{"compound": "TlIn", "space_group": "R-3m", "method": "PBE", "remark": "doubtful", "density of states within about 0.4 eV of the Fermi level [states/eV per atom]": 0.698}
{"compound": "Sr3GaN3", "space_group": "P63/m", "system": "(0001) surface, 5.4 Å film", "method": "PBEsol", "surface energy [J/m2]": 0.55}
{"compound": "NbVSe₄", "space_group": "#187", "system": "neutral Se-site vacancy (next to 3 V), 24 atoms per supercell", "method": "PBE", "density of states within about 0.4 eV of the Fermi level [states/eV per atom]": 0.623}
{"compound": "Mg4CdSe5", "space_group": "Cm", "system": "neutral Se vacancy (site 1 of 5), 30-atom cell, from the pure elements", "method": "PBE", "defect formation energy [eV]": 3.47}
{"compound": "cubic PbCsCl₃", "method": "PET-OMat-S+D3(BJ) (machine-learned potential)", "energy of formation [eV/atom]": -1.78}
{"compound": "CdZnSeTe", "space_group": "R3m", "system": "(11-20) surface, 4.3 Å film", "method": "r2SCAN", "surface energy [J/m2]": 0.28}
{"compound": "GeSi₇", "space_group": "#146", "system": "neutral antisite Ge on the Si sublattice (site 2 of 3), 32 atoms per supercell", "method": "r2SCAN", "density of states within about 0.4 eV of the Fermi level [states/eV per atom]": 0.095}
{"compound": "MgO", "method": "HSE06@PBE", "calculated smallest direct gap [eV]": 6.465, "expt.": "band gap 7.8 eV"}
{"compound": "cubic AlP", "system": "(110)-oriented surface, film thickness 11.6 Å", "method": "r2SCAN", "electron affinity [eV]": 4.45}
{"compound": "GaPt₂Sb", "space_group": "#31", "method": "PET-OMat-S (machine-learned potential)", "remark": "without LO-TO splitting", "top optical phonon [cm-1]": 211}
{"compound": "omega-Zr", "space_group": "#191", "system": "(0001)-oriented surface, film thickness 5.2 Å", "method": "r2SCAN", "calculated band gap [eV]": 0.00, "expt.": "bulk Zr (ω, P6/mmm): band gap 0 eV (a metal, no gap)"}
{"compound": "PtSn₂S₂Se₄", "space_group": "#8", "system": "substitutional Br impurity at the S site (next to 2 Pt and 1 Sn), substituted fraction x = 1/6", "method": "LDA", "remark": "doubtful: it includes the strain energy of another functional's geometry", "substitution energy [eV]": 0.06}